First-principles data

When GeTi2O6 in C222 is calculated with HSEsol, the calculated band gap is 5.28 eV.
We ran revTPSS on Ni2TeSe in P-6m2 (on the lattice of Cu2TeSe) and found that its calculated band gap is 0.00 eV.
When PbBe3O4 in P-62c is calculated with PBE0@PBE, the calculated band gap is 5.21 eV.
We ran DFT-HSE06 on Al2NP in R3m (+1% uniaxial strain along [1-100], other dimensions held) and found that its calculated band gap is 0.28 eV.
We ran DFT-PBEsol on GaAlN2 in Cm and found that its calculated band gap is 2.71 eV.
We ran DFT-r2SCAN on a sheet of ZrS2 and found that its calculated band gap is 1.58 eV.
We ran HSE06@PBE on Ga3AlO6 in Cm (-0.75% biaxial strain in the (010) plane) and found that its calculated band gap is 4.63 eV. In experiments on Al0.5Ga1.5O3 (alloy, monoclinic beta, C2/m), the band gap is 5.15 eV (film, XPS energy loss onset).
When Ge2BiSbTe5 in R3m (-0.5% biaxial strain in the (0001) plane) is calculated with DFT (LDA) (remark: doubtful: the gap is so narrow that the bands may be crossed or inverted), the calculated band gap is 0.07 eV.